First-principles data

The point defect V_{Sr}⁰ (site 6 of 7) in tetragonal Ba1 Sr15 [P4/mmm, tetragonal] (supercell size: 32 atoms) was studied in r2SCAN, where its DOS near EF (about ±0.4 eV) equals 1.276 states/eV per atom.
Within PBEsol, the point defect Se_{Hg} in stannite Cu₂HgSnTe₄ (site fraction 1/4) is found to have an energy of substitution of 1.40 eV.
Within LDA, the point defect Zn_{Ga} in orthorhombic Ga1 Mg3 Sn4 [Pmmm, orthorhombic] (site fraction 1/4) (remark: doubtful) is found to have a DOS near EF (about ±0.4 eV) of 0.396 states/eV per atom.
tetragonal Al1 Co4 Ga3 [P4/mmm, tetragonal] was studied in PBEsol, where its incompressibility equals 200 GPa.
A (101̄0) slab of hexagonal La1 Pb1 Pd1 [P6̄2m, hexagonal] (d_slab = 6.7 Å) was studied in r²SCAN+rVV10, where its DOS near EF (about ±0.2 eV) equals 0.742 states/eV per atom.
Within PBEsol, tetragonal Ag1 Pd3 Ti2 [P4/mmm, tetragonal] is found to have a c33 of 214.7 GPa, a c44 of 74.67 GPa, a Poisson's ratio (Voigt–Reuss–Hill average) of 0.372, a longitudinal wave speed cL in a polycrystal of 4.812 km/s, a transverse wave speed cT in a polycrystalline solid of 2.175 km/s and a Debye temperature derived from elastic moduli of 294.6 K.
The point defect Ti_{Nb} (7-fold site) in tetragonal Nb5 Se4 [I4/m, tetragonal] (site fraction 1/15) was studied in PBEsol, where its DOS near EF (about ±0.4 eV) equals 0.545 states/eV per atom.
The point defect Sc_{Pd}⁰ in tetragonal Ga4 Pd1 Sc5 [P4/mmm, tetragonal] (supercell size: 40 atoms) was studied in r²SCAN+D3(BJ)-ATM, where its DOS near EF (about ±0.4 eV) equals 0.610 states/eV per atom.
The point defect V_{Ag}⁰ (next to 3 Ag, 8 Ca and 3 Rh) in rhombohedral Ag3 Ca4 Rh1 [R3̄m, rhombohedral] (32-atom cell, chemical potentials of the pure elements) was studied in r²SCAN+D3(BJ)-ATM, where its defect formation enthalpy ΔHf equals 0.49 eV.
The point defect Sc_{Ni} in trirutile-type NiTa₂O₆ (site fraction 1/4) was studied in r2SCAN, where its energy of substitution equals -5.29 eV.
Within r2SCAN, triclinic Al11 La1 Rh1 [P1̄, triclinic] is found to have a cell parameter a of 5.174 Å, a cell parameter along the b axis of 6.857 Å and a c of 7.180 Å.
Within MACE-MPA-0 (machine-learned potential), tetragonal Cr1 N2 Ti1 W2 [P4mm, tetragonal] (remark: without LO-TO splitting) is found to have a highest phonon wavenumber at q = 0 (without LO–TO splitting) of 554 cm^-1.
The point defect V_{As}⁰ (site 1 of 2) in monoclinic As2 Nb3 P2 Ta1 [C2, monoclinic] (32-atom cell, chemical potentials of the pure elements) was studied in SevenNet-l3i5 (machine-learned potential), where its defect formation enthalpy ΔHf equals 3.13 eV.
Within LDA, monoclinic Hf1 S2 Se2 Sn2 Te2 [Cm, monoclinic] is found to have a DOS near EF (about ±0.4 eV) of 0.340 states/eV per atom.
Within HSE06, B20 RuGe [P213] is found to have a calculated largest gap near EF of 0.626 eV and a calculated HOMO-LUMO energy gap ΔEHL of 0.626 eV. Measurements on RuGe (P213) find a band gap of 0.15 eV (B20 cubic, ceramic, electrical resistivity).
Within r²SCAN+D3(BJ), a (010) slab of monoclinic Mg2 Se3 Te1 Zn2 [Cm, monoclinic] (d_slab = 4.2 Å) is found to have a conduction band minimum below the vacuum level of 2.96 eV.
The point defect Sn_{Ga}⁰ (4-fold site) in tetragonal Au4 Ca2 Ga3 Sn1 [P4̄m2, tetragonal] (supercell size: 30 atoms) was studied in PBEsol (remark: doubtful: it relaxed to a cell whose proportions differ from the given one's by over 8%), where its DOS near EF (about ±0.4 eV) equals 0.405 states/eV per atom.
Within r2SCAN, a neutral Gd vacancy in CsGdTe4 [P4/nbm] (24-atom cell) is found to have a calculated largest gap near EF of 0.341 eV and a calculated HOMO-LUMO energy gap ΔEHL of 0.000 eV.
monoclinic Ge1 Pt4 Si2 Sn1 Zr4 [Pm, monoclinic] was studied in PBEsol, where its directional harmonic mean hole mass ⟨1/mh*⟩⁻¹ equals 0.493 m_0.
rhombohedral Fe1 In3 Ir4 O14 [R3̄m, rhombohedral] was studied in PBEsol+DMFT, where its calculated energy gap equals 0.00 eV.
Within LDA, tetragonal As1 Cr6 N2 P1 [I4̄2m, tetragonal] is found to have a magnetic moment per atom of 0.00 Bohr magnetons per atom.
Within r2SCAN, a (110) film of TiNb (about 14 Å thick, with Ta for the outermost Nb) is found to have a DOS near EF (about ±0.2 eV) of 1.649 states/eV per atom.
The point defect N_{S} (site 1 of 2) in orthorhombic Cu1 S2 Y1 [P2₁2₁2₁, orthorhombic] (site fraction 1/16) was studied in PBEsol, where its energy of substitution equals 2.07 eV.
Within PBEsol, the (10-10) surface of YScPt [P-62m] (6.1 Å film) is found to have a workfunction of 3.05 eV.
Within HSE06+D3(BJ), a sheet of VTeSe4 [C2/m] (1 layer) is found to have a magnetic moment per atom of 0.17 Bohr magnetons per atom.
Within HSE06, a (110) slab of tetragonal Al1 Nb1 Ni2 [P4/mmm, tetragonal] (d_slab = 5.9 Å) is found to have a calculated energy gap of 0.00 eV. When bulk Al1 Nb1 Ni2 (Heusler, Fm-3m) is measured, the band gap is 0 eV (a metal, no gap).
Within r2SCAN, trigonal F6 Na1 Sr1 V1 [P312, trigonal] is found to have a calculated largest gap near EF of 4.058 eV and a calculated HOMO-LUMO energy gap ΔEHL of 1.149 eV.
A neutral S vacancy in Ba3In2O4S2 [I4/mmm] (33-atom cell) was studied in r2SCAN, where its maximum host-atom displacement Δr_max equals 0.341 Å.
Within r²SCAN-L, tetragonal Ge4 Ir1 Pt1 [I4₁/amd, tetragonal] is found to have a DOS near EF (about ±0.4 eV) of 0.275 states/eV per atom.
Within r2SCAN, tetragonal Br5 Cs2 Ni1 [I4mm, tetragonal] is found to have a ΔEf of -1.40 eV per atom.
Within HSE06, the (001) surface of Ca2Ir2GaAl [C2/c] (8.3 Å film) is found to have a workfunction of 3.49 eV.
A (112̄0) slab of hexagonal Al1 C2 Ge1 Nb4 [P6̄m2, hexagonal] (d_slab = 6.3 Å) was studied in PBEsol, where its γ_surf equals 2.69 J m-2.